First-principles data

- rhombohedral TiZrGe2(11-20) slab in R-3m, No. 166, 5.7 Å thick film: revPBE density of states within about 0.2 eV of the Fermi level 0.770 states/eV per atom
- LaMn2Si2 in I4/mmm: DFT-PBE volume 17.1 Å³/atom; vs experiment: volume 17.96 Å³/atom (diffraction)
- In3GaTe4 in P-1, Si substituting for In (site 1 of 2), 1 in 12: DFT-r2SCAN density of states within about 0.4 eV of the Fermi level 0.396 states/eV per atom
- rhombohedral Ga2NAs in R3m, No. 160: DFT-PBE formation energy -0.05 eV/atom
- LaOI in P4/nmm: optB86b-vdW mean electron effective mass 0.85 m_e
- tetragonal TaCs3O8 in I-42m, No. 121, Cl atom occupying an O lattice site (site 1 of 2), substitution level 1/16: DFT-r2SCAN net spin moment of the cell 1 μB, largest spin moment on one atom 0.443 μB
- rhombohedral AlInNSb(11-20) slab in R3m, No. 160, 5.9 Å thick film: PBE+D3(BJ) (remark: doubtful) density of states within about 0.2 eV of the Fermi level 0.159 states/eV per atom
- monoclinic Al3GaIn2Sb5As in Cm, No. 8: optB88-vdW formation energy -0.23 eV/atom
- InAlO2 in P63/mmc, Pt substituting for In, 1 in 8: DFT-PBE (remark: doubtful: it includes the strain energy of another functional's geometry) substitution energy 0.00 eV
- tetragonal CuO(101) slab in P42/mmc, No. 131, 5.1 Å thick film: DFT-PBE work function 5.62 eV; vs experiment: CuO (C2/c): work function 5.34 eV (photoelectric threshold of semiconductor, surface possibly not fully clean)
- InP, (110)-oriented film, around 10 angstroms thick, outermost phosphorus swapped out for nitrogen: PBE+D4 theoretical smallest direct gap 0.223 eV
- MoSiC2 in P-4m2, B substituting for C, 6.25% B: DFT-r2SCAN density of states within about 0.4 eV of the Fermi level 0.565 states/eV per atom
- A-type La2O3(11-20) slab, 7.8 Å thick film: DFT-PBE ionization energy 3.93 eV
- Al2AsP in P3m1, (11-20) surface, 7.9 Å film: DFT-PBE ionization energy 5.66 eV
- rhombohedral BiGaMg4 in R-3m, No. 166: PBEsol+D3 density of states within about 0.4 eV of the Fermi level 0.186 states/eV per atom
- orthorhombic Ni3CoB2 in Fmm2, No. 42: MACE-MPA-0 (machine-learned potential) bulk modulus 246 GPa